First-principles data

titanium oxide Ti8O13 (R-3)
functional: r²SCAN+U+rVV10
incompressibility: 164 GPa

yttrium nickel silicide YNiSi3 (Cmmm)
functional: r²SCAN
volume per atom: 16.2 Å³ per atom
measured: YNiSi3 (Amm2): volume 16.59 Å³/atom (diffraction)